DFT (PBEsol) predicts that InP (indium(III) phosphide) has a volume per atom of 25.4 Å³ per atom. When InP (F-43m) is measured, the volume is 25.03 Å³/atom (diffraction).